Computed values

r²SCAN predicts that cubic SrNpN₃ (Pm3̄m, #221) has a formation enthalpy of -1.12 eV per atom.
r²SCAN+rVV10 predicts that orthorhombic PdSe₂ has a formation enthalpy of -0.31 eV per atom.
r²SCAN gives orthorhombic CaMgAu (Pnma, #62) a formation enthalpy of -0.69 eV per atom.
r²SCAN+rVV10 predicts that tetragonal La₂ON (P4/mmm, #123) has a formation enthalpy of -2.42 eV per atom.
GGA-PBEsol gives tetragonal YPt₅P (P4/mmm, #123) a formation enthalpy of -0.83 eV per atom.
GGA-PBE gives tetragonal SrCd₆Bi (P4/mmm, #123) a formation enthalpy of -0.17 eV per atom.
r²SCAN gives monoclinic TlAsTe₂ (P2/c, #13) a formation enthalpy of -0.13 eV per atom.
Experimentally, SeO2 (P42/mbc) has a formation enthalpy of -225.35 kJ/mol (298 K). GGA-PBEsol predicts that monoclinic SeO₂ (Cc, #9) has a formation enthalpy of -0.74 eV per atom.
GGA-PBEsol predicts that cubic CaMgIn₆ (Fm3̄m, #225) has a formation enthalpy of -0.21 eV per atom.
In experiments on NaNbO3 (Pbcm), the formation enthalpy is -1315.9 kJ/mol (298 K). r²SCAN gives rhombohedral NaNbO₃ (R3c, #161) a formation enthalpy of -2.76 eV per atom.
PBE0 gives Al2VO4(PO4) (C2) a formation enthalpy of -2.77 eV per atom.
r²SCAN predicts that hexagonal SrPt₃B₂ (P6/mmm, #191) has a formation enthalpy of -0.54 eV per atom.
Experiment gives GaF3 (R-3c) a formation enthalpy of -1160 kJ/mol (298 K, thermochemical tables). r²SCAN gives alpha-GaF₃ a formation enthalpy of -2.90 eV per atom.
r²SCAN predicts that kyawthuite (BiSbO₄) (C2/c, #15) has a formation enthalpy of -1.52 eV per atom.
r²SCAN predicts that rhombohedral Na₃TlF₆ (R3, #146) has a formation enthalpy of -2.61 eV per atom.
In the lab, Na3Bi (P63/mmc) shows a formation enthalpy of -190.5 kJ/mol. r²SCAN gives hexagonal Na₃Bi (P6₃/mmc, #194) a formation enthalpy of -0.51 eV per atom.
r²SCAN gives tetragonal AgAuF₄ (I4/mcm, #140) a formation enthalpy of -1.29 eV per atom.
r²SCAN gives KPt7(CN)15 (C2) a formation enthalpy of 0.15 eV per atom.
r²SCAN predicts that orthorhombic Y₄Pb₃Si (Amm2, #38) has a formation enthalpy of -0.68 eV per atom.
HSE06+D3 predicts that rhombohedral Sn₂P₂S₆ (R3̄, #148) has a formation enthalpy of -0.36 eV per atom.
GGA-PBEsol predicts that tetragonal AcThBiTe (P4/mmm, #123) has a formation enthalpy of -1.01 eV per atom.
r²SCAN+rVV10 predicts that monoclinic LiSr₂ReN₄ (P2₁/m, #11) has a formation enthalpy of -1.07 eV per atom.
r²SCAN+rVV10 predicts that cubic Mg₃NCl₃ (Pm3̄m, #221) has a formation enthalpy of -1.50 eV per atom.
r²SCAN predicts that Li3Mg3P2N (I-4m2) has a formation enthalpy of -0.77 eV per atom.